Calculated properties

TiWRu₃Co₃ [P4̄m2] (+1% biaxial strain in the (100) plane) was studied in DFT-r2SCAN, where its cell length c equals 7.464 Å, its crystallographic density D_x equals 11.53 g/cm³, its average nearest-neighbour interatomic distance equals 2.571 Å, its shortest center-to-vertex distance in the Ti coordination polyhedron equals 2.621 Å, its longest Ti–X distance (X = first-shell neighbor) equals 2.716 Å and its (100) out-of-plane strain equals -1.258 %.
TiPt₂Al₅ [I4/mmm] (-1.2% uniaxial strain along [100]) was studied in DFT-r2SCAN, where its cell length c equals 14.93 Å, its crystallographic density D_x equals 7.908 g/cm³, its average nearest-neighbour interatomic distance equals 2.596 Å, its shortest center-to-vertex distance in the Pt coordination polyhedron equals 2.518 Å, its longest Pt–X distance (X = first-shell neighbor) equals 2.871 Å and its mean lateral strain ε_lat equals 0.312 %.
Si₂Te₃ [P3̄1m] was studied in r2SCAN+rVV10 (remark: doubtful: two programs disagree under rev-vdW-DF2), where its cell length c equals 7.085 Å.
Within DFT-HSE06, Bi₂CN₂O₂ [P3̄m1] (+2.4% biaxial strain in the (10-10) plane) is found to have a cell length c of 8.387 Å, a crystallographic density D_x of 7.323 g/cm³, an average nearest-neighbour interatomic distance of 1.846 Å, a shortest center-to-vertex distance in the N coordination polyhedron of 1.229 Å, a longest N–X distance (X = first-shell neighbor) of 1.229 Å and a (101̄0) out-of-plane strain of -2.660 %.
Within DFT-PBEsol, Cd₆InSb [I4/mmm] (remark: doubtful) is found to have a cell length c of 11.57 Å.
Within DFT-r2SCAN, Sn₄PbSe₅ [I4/m] (+2.4% uniaxial strain along [100]) is found to have a cell length c of 6.041 Å, a crystallographic density D_x of 6.350 g/cm³, an average nearest-neighbour interatomic distance of 2.997 Å, a shortest center-to-vertex distance in the Sn coordination polyhedron of 2.975 Å, a longest Sn–X distance (X = first-shell neighbor) of 3.093 Å and a mean lateral strain ε_lat of -0.467 %.
La3CuZrS7 [P63] (+1.2% biaxial strain in the (10-10) plane) was studied in DFT-HSE06, where its cell length c equals 6.750 Å, its crystallographic density D_x equals 4.551 g/cm³, its average nearest-neighbour interatomic distance equals 2.469 Å, its shortest center-to-vertex distance in the Zr coordination polyhedron equals 2.393 Å, its longest Zr–X distance (X = first-shell neighbor) equals 2.473 Å and its (101̄0) out-of-plane strain equals -1.408 %.
Within DFT-PBEsol, NpNi₂Si₂ [I4/mmm] (+2.25% biaxial strain in the (110) plane) (remark: doubtful) is found to have a cell length c of 9.834 Å, a crystallographic density D_x of 9.264 g/cm³ and a shortest center-to-vertex distance in the Si coordination polyhedron of 2.301 Å. Experimentally, unstrained NpNi2Si2 (ThCr2Si2 type, I4/mmm) has a = 3.935, c = 9.466 Å.
Li2CaAg2P2 [R-3m] (-2.4% biaxial strain in the (10-10) plane) was studied in DFT-r2SCAN, where its cell length c equals 22.19 Å, its crystallographic density D_x equals 4.661 g/cm³, its average nearest-neighbour interatomic distance equals 2.573 Å, its shortest center-to-vertex distance in the Li coordination polyhedron equals 2.494 Å, its longest Li–X distance (X = first-shell neighbor) equals 3.352 Å and its (101̄0) out-of-plane strain equals 1.602 %.
33R-SiC (-1.2% biaxial strain in the (10-10) plane) was studied in DFT-r2SCAN, where its cell length c equals 82.07 Å, its crystallographic density D_x equals 3.291 g/cm³, its average nearest-neighbour interatomic distance equals 1.870 Å, its shortest center-to-vertex distance in the Si coordination polyhedron equals 1.869 Å, its longest Si–X distance (X = first-shell neighbor) equals 1.881 Å and its (101̄0) out-of-plane strain equals 0.379 %. In experiments on unstrained SiC (33R, R3m), a = 3.073, c = 82.94 Å (hexagonal axes). In experiments on unstrained SiC (phase not stated), the density is 3.21 g/cm³ (pore-free).
Sr₂PtNiO₆ [R3̄] (-0.5% biaxial strain in the (11-20) plane) was studied in DFT-r2SCAN, where its cell length c equals 13.04 Å, its crystallographic density D_x equals 7.447 g/cm³, its average nearest-neighbour interatomic distance equals 2.039 Å, its shortest center-to-vertex distance in the O coordination polyhedron equals 1.925 Å, its longest O–X distance (X = first-shell neighbor) equals 2.020 Å and its (112̄0) out-of-plane strain equals 0.504 %.
Within DFT-HSE06, BaCu₂O₂ [I4₁/amd] (remark: doubtful: two programs disagree under PBEsol) is found to have a cell length c of 10.06 Å. When it is measured, a = 5.722, c = 10.064 Å (diffraction).
RbErS₂ [R3̄m] (-2% uniaxial strain along [1-100]) was studied in DFT-PBEsol, where its cell length c equals 22.60 Å, its crystallographic density D_x equals 5.055 g/cm³, its average nearest-neighbour interatomic distance equals 2.849 Å, its shortest center-to-vertex distance in the Rb coordination polyhedron equals 3.271 Å, its longest Rb–X distance (X = first-shell neighbor) equals 3.279 Å and its mean lateral strain ε_lat equals 0.622 %. Experimentally, unstrained RbErS2 (R-3m) has a = 4.026, c = 22.802 Å (293 K, diffraction).
Within DFT-r2SCAN, Ir₃Te₄ [R3̄m] (+1.6% biaxial strain in the (11-20) plane) is found to have a cell length c of 37.07 Å, a crystallographic density D_x of 10.60 g/cm³, an average nearest-neighbour interatomic distance of 2.627 Å, a shortest center-to-vertex distance in the Te coordination polyhedron of 2.667 Å, a longest Te–X distance (X = first-shell neighbor) of 2.714 Å and a (112̄0) out-of-plane strain of -1.318 %.
Ba₅In [P4/mmm] (+1% uniaxial strain along [100]) was studied in DFT-r2SCAN, where its cell length c equals 18.02 Å, its crystallographic density D_x equals 3.872 g/cm³, its average nearest-neighbour interatomic distance equals 4.002 Å, its shortest center-to-vertex distance in the In coordination polyhedron equals 3.656 Å, its longest In–X distance (X = first-shell neighbor) equals 3.656 Å and its mean lateral strain ε_lat equals -0.249 %.
Pb₂HgO₂Cl₂ [C2/m] (+2.4% biaxial strain in the (010) plane) was studied in r2SCAN+rVV10 (remark: doubtful: two programs disagree under rev-vdW-DF2), where its cell length c equals 8.016 Å, its shortest center-to-vertex distance in the Hg coordination polyhedron equals 2.065 Å and its longest Hg–X distance (X = first-shell neighbor) equals 2.065 Å.
BrI [Cmcm] (started as Cmcm) was studied in rev-vdW-DF2, where its cell length c equals 8.764 Å, its crystallographic density D_x equals 4.664 g/cm³, its average nearest-neighbour interatomic distance equals 2.775 Å and its smallest separation between any iodine atom and another atom equals 2.775 Å. Experimentally, BrI (orthorhombic, Cmc21) has a density of 4.3 g/cm³ (298 K).
Within r2SCAN+D3(BJ), C₂H₁₂In₂N₂ [P2₁/c] (remark: doubtful) is found to have a cell length c of 11.68 Å and a conventional unit cell angle β of 114.9 °.
Ag2CdGeTe4 [I-42m] (-4.5% uniaxial strain along [100]) was studied in DFT-r2SCAN, where its cell length c equals 12.98 Å, its crystallographic density D_x equals 5.918 g/cm³, its average nearest-neighbour interatomic distance equals 2.688 Å, its shortest center-to-vertex distance in the Te coordination polyhedron equals 2.624 Å, its longest Te–X distance (X = first-shell neighbor) equals 2.863 Å and its mean lateral strain ε_lat equals 1.909 %.
Co₇Pd [P6̄m2] (-0.5% biaxial strain in the (10-10) plane) was studied in DFT-PBEsol, where its cell length c equals 4.017 Å, its crystallographic density D_x equals 9.806 g/cm³, its average nearest-neighbour interatomic distance equals 2.451 Å, its shortest center-to-vertex distance in the Co coordination polyhedron equals 2.413 Å, its longest Co–X distance (X = first-shell neighbor) equals 2.616 Å and its (101̄0) out-of-plane strain equals 0.406 %.
Ca₅PdAg₄ [P4/mmm] (+0.5% uniaxial strain along [100]) was studied in DFT-r2SCAN, where its cell length c equals 18.31 Å, its crystallographic density D_x equals 5.036 g/cm³, its average nearest-neighbour interatomic distance equals 3.149 Å, its shortest center-to-vertex distance in the Pd coordination polyhedron equals 3.078 Å, its longest Pd–X distance (X = first-shell neighbor) equals 3.078 Å and its mean lateral strain ε_lat equals -0.166 %.
C₂H₄S₂ [Pna2₁] was studied in HSE06+D3, where its cell length c equals 8.858 Å, its crystallographic density D_x equals 1.315 g/cm³, its average nearest-neighbour interatomic distance equals 1.274 Å, its shortest center-to-vertex distance in the S coordination polyhedron equals 1.351 Å and its longest S–X distance (X = first-shell neighbor) equals 1.629 Å.
Hg₄Zn₂S₃Te₃ [P3m1] was studied in DFT-PBEsol (remark: doubtful), where its cell length c equals 20.94 Å.
Within DFT-PBEsol, ErAgTe2 [P-421m] (at 4 GPa) (remark: doubtful) is found to have a cell length c of 4.563 Å.